Calculated properties

[GGA-PBEsol] tetragonal ZrHfPb2O6 (space group #123): calculated density = 9.227 g/cm3, average nearest-neighbor distance ⟨dNN⟩ = 2.228 Å, unit cell dimension a = 4.125 Å, unit-cell edge length c = 8.252 Å, mean Zr-site bond distance (CN = 6) = 2.067 Å
[GGA-PBEsol] cubic TiHfBiKO6 (space group #216): calculated density = 7.503 g/cm3, average nearest-neighbor distance ⟨dNN⟩ = 2.125 Å, unit cell dimension a = 7.963 Å, mean K-site bond distance (CN = 12) = 2.816 Å
[GGA-PBEsol] tetragonal InKClBr (space group #99): calculated density = 3.980 g/cm3, average nearest-neighbor distance ⟨dNN⟩ = 3.254 Å, unit cell dimension a = 3.817 Å, unit-cell edge length c = 7.710 Å, mean K-site bond distance (CN = 14) = 3.529 Å
[PBE+D3(BJ)] hexagonal indium monosulfide (space group #186): calculated density = 4.636 g/cm3, average nearest-neighbor distance ⟨dNN⟩ = 2.533 Å, unit cell dimension a = 3.882 Å, unit-cell edge length c = 32.25 Å, mean In-site bond distance (CN = 4) = 2.599 Å [experimental value: InS (Pnnm): density = 5.18 g/cm³]
[PBE+D3(BJ)] Sb2Se3 (space group Pnma): calculated density = 6.056 g/cm3, average nearest-neighbor distance ⟨dNN⟩ = 2.692 Å, unit cell dimension a = 11.68 Å, length of lattice vector b = 3.989 Å, unit-cell edge length c = 11.31 Å, average first-shell bond length around the Se site = 2.882 Å [experimental value: density = 5.81 g/cm³ (orthorhombic), a = 11.68 Å (300 K, on the paper's own axes)]
[GGA-PBE] orthorhombic Al2GaP3 (space group #36), Cmc21 order with 56% unlike pairs: calculated density = 2.870 g/cm3, average nearest-neighbor distance ⟨dNN⟩ = 2.381 Å, unit cell dimension a = 3.889 Å, length of lattice vector b = 20.18 Å, unit-cell edge length c = 6.388 Å
[GGA-PBE] trigonal ordered Mg0.5Cd0.5Se (space group #156), P3m1 order with 12% unlike pairs: calculated density = 4.314 g/cm3, average nearest-neighbor distance ⟨dNN⟩ = 2.628 Å, unit cell dimension a = 4.320 Å, unit-cell edge length c = 28.07 Å
[GGA-PBEsol] hexagonal ordered Ir2Si0.5Ge0.5 (space group #187): calculated density = 17.31 g/cm3, average nearest-neighbor distance ⟨dNN⟩ = 2.511 Å, unit cell dimension a = 4.196 Å, unit-cell edge length c = 5.473 Å, average first-shell bond length around the Ir site = 2.732 Å
[GGA-PBEsol] Mg2PtHg (space group P63/mmc): calculated density = 9.523 g/cm3, average nearest-neighbor distance ⟨dNN⟩ = 2.698 Å, unit cell dimension a = 4.680 Å, unit-cell edge length c = 8.170 Å, mean Hg-site bond distance (CN = 3) = 2.702 Å
[rev-vdW-DF2] trigonal Ga2MgH8 (space group #164): calculated density = 2.071 g/cm3, average nearest-neighbor distance ⟨dNN⟩ = 1.618 Å, unit cell dimension a = 5.236 Å, unit-cell edge length c = 5.802 Å, mean Ga-site bond distance (CN = 4) = 1.596 Å
[rev-vdW-DF2] Sn2CdO3 (space group P4/nmm): calculated density = 5.789 g/cm3, average nearest-neighbor distance ⟨dNN⟩ = 2.244 Å, unit cell dimension a = 4.000 Å, unit-cell edge length c = 14.26 Å, mean Cd-site bond distance (CN = 4) = 2.186 Å
[GGA-PBEsol] rhombohedral TaCuO3 (space group #167): calculated density = 8.868 g/cm3, average nearest-neighbor distance ⟨dNN⟩ = 1.978 Å, unit cell dimension a = 5.168 Å, unit-cell edge length c = 14.21 Å, mean Cu-site bond distance (CN = 6) = 2.419 Å
[GGA-PBEsol] Nb6CP5 (space group P2/m): calculated density = 6.630 g/cm3, average nearest-neighbor distance ⟨dNN⟩ = 2.370 Å, unit cell dimension a = 6.124 Å, length of lattice vector b = 3.400 Å, unit-cell edge length c = 8.713 Å, conventional unit cell angle β = 91.03 deg
[GGA-PBE] CaAl2Si2-type Mg2BaAs2: calculated density = 4.074 g/cm3, average nearest-neighbor distance ⟨dNN⟩ = 2.850 Å, unit cell dimension a = 4.512 Å, unit-cell edge length c = 7.765 Å, mean Ba-site bond distance (CN = 6) = 3.354 Å
[GGA-PBE] rhombohedral AlGaO3 (space group #160): calculated density = 4.870 g/cm3, average nearest-neighbor distance ⟨dNN⟩ = 1.906 Å, unit cell dimension a = 3.103 Å, unit-cell edge length c = 17.75 Å, mean Ga-site bond distance (CN = 6) = 2.056 Å
[GGA-PBE] tetragonal aluminum tantalate (space group #115): calculated density = 7.449 g/cm3, average nearest-neighbor distance ⟨dNN⟩ = 1.922 Å, unit cell dimension a = 3.415 Å, unit-cell edge length c = 5.197 Å, mean Al-site bond distance (CN = 4) = 1.924 Å [experimental value: AlTaO4 (alumotantite, Pbcn): density = 7.47 g/cm³]
[GGA-PBEsol] monoclinic Ga6TiNb (space group #12): calculated density = 7.524 g/cm3, average nearest-neighbor distance ⟨dNN⟩ = 2.654 Å, unit cell dimension a = 9.495 Å, length of lattice vector b = 3.762 Å, unit-cell edge length c = 7.530 Å, conventional unit cell angle β = 113.4 deg
[GGA-PBEsol] vacancy-ordered double perovskite rubidium hexachlorostannate: calculated density = 3.272 g/cm3, average nearest-neighbor distance ⟨dNN⟩ = 2.691 Å, unit cell dimension a = 10.06 Å, mean Sn-site bond distance (CN = 6) = 2.443 Å [experimental value: a = 10.12 Å (K2PtCl6 type (J11))]
[GGA-PBEsol] La2PtVO6 (space group P4/mmm): calculated density = 8.326 g/cm3, average nearest-neighbor distance ⟨dNN⟩ = 2.121 Å, unit cell dimension a = 3.994 Å, unit-cell edge length c = 7.748 Å, mean Pt-site bond distance (CN = 6) = 1.991 Å
[GGA-PBEsol] trigonal CSi3 (space group #156): calculated density = 2.761 g/cm3, average nearest-neighbor distance ⟨dNN⟩ = 2.019 Å, unit cell dimension a = 3.367 Å, unit-cell edge length c = 5.896 Å, mean C-site bond distance (CN = 4) = 1.990 Å
[r²SCAN] tetragonal NbTiPb2O6 (space group #123): calculated density = 8.430 g/cm3, average nearest-neighbor distance ⟨dNN⟩ = 2.142 Å, unit cell dimension a = 4.003 Å, unit-cell edge length c = 8.003 Å, mean Pb-site bond distance (CN = 12) = 2.833 Å
[GGA-PBEsol] tetragonal Tl2CuAgS4 (space group #82): calculated density = 6.314 g/cm3, average nearest-neighbor distance ⟨dNN⟩ = 2.372 Å, unit cell dimension a = 5.682 Å, unit-cell edge length c = 11.54 Å, mean Tl-site bond distance (CN = 4) = 2.580 Å
[GGA-PBE] tetragonal Al2CuRh (space group #123): calculated density = 6.795 g/cm3, average nearest-neighbor distance ⟨dNN⟩ = 2.596 Å, unit cell dimension a = 2.994 Å, unit-cell edge length c = 6.008 Å, mean Cu-site bond distance (CN = 8) = 2.596 Å
[PBE+D3(BJ)] trigonal Mo2Nb2S7Se (space group #156): calculated density = 5.183 g/cm3, average nearest-neighbor distance ⟨dNN⟩ = 2.442 Å, unit cell dimension a = 3.240 Å, unit-cell edge length c = 24.00 Å, mean Nb-site bond distance (CN = 6) = 2.452 Å
[GGA-PBEsol] trigonal Pb2Cd4SeS5 (space group #156): calculated density = 5.441 g/cm3, average nearest-neighbor distance ⟨dNN⟩ = 2.602 Å, unit cell dimension a = 4.188 Å, unit-cell edge length c = 22.17 Å, mean Pb-site bond distance (CN = 4) = 2.821 Å
[GGA-PBE] diamond (carbon), -1% uniaxial strain along [001]: calculated density = 3.533 g/cm3, average nearest-neighbor distance ⟨dNN⟩ = 1.542 Å, minimum first-shell coordination distance d_min of C = 1.542 Å, distance from C to its farthest first-shell neighbor = 1.542 Å, average transverse strain = 0.111 % [experimental value: unstrained C (diamond, Fd-3m): density = 3.514 g/cm³ (293 K)]
[GGA-PBEsol] hexagonal Hf2Ba2P3I3 (space group #187): calculated density = 5.998 g/cm3, average nearest-neighbor distance ⟨dNN⟩ = 2.882 Å, unit cell dimension a = 7.305 Å, unit-cell edge length c = 6.622 Å, mean I-site bond distance (CN = 2) = 2.952 Å
[GGA-PBEsol] CuAu-ordered Al0.5Ga0.5As (space group #115): calculated density = 4.450 g/cm3, average nearest-neighbor distance ⟨dNN⟩ = 2.461 Å, unit cell dimension a = 4.025 Å, unit-cell edge length c = 5.678 Å, shortest Ga nearest-neighbor distance = 2.467 Å
[GGA-PBE] orthorhombic zirconium monosilicide (space group #65): calculated density = 5.429 g/cm3, average nearest-neighbor distance ⟨dNN⟩ = 2.741 Å, unit cell dimension a = 3.927 Å, length of lattice vector b = 4.858 Å, unit-cell edge length c = 3.825 Å, mean Zr-site bond distance (CN = 12) = 2.986 Å [experimental value: ZrSi (FeB type, Pnma): density = 5.66 g/cm³]
[GGA-PBE] InAlN2 (space group R-3m): calculated density = 6.578 g/cm3, average nearest-neighbor distance ⟨dNN⟩ = 2.158 Å, unit cell dimension a = 3.103 Å, unit-cell edge length c = 15.42 Å, mean In-site bond distance (CN = 6) = 2.313 Å
[GGA-PBEsol] K2Cd3Ga3 (space group R3m): calculated density = 5.516 g/cm3, unit cell dimension a = 5.101 Å, mean Cd-site bond distance (CN = 14) = 3.337 Å
[GGA-PBE] TaN (space group P63/mmc): calculated density = 15.04 g/cm3, average nearest-neighbor distance ⟨dNN⟩ = 2.219 Å, unit cell dimension a = 2.969 Å, unit-cell edge length c = 5.636 Å, mean Ta-site bond distance (CN = 6) = 2.219 Å [experimental value: a = 3.048, c = 4.918 Å (diffraction); TaN (hexagonal): density = 14.36 g/cm³ (X-ray density)]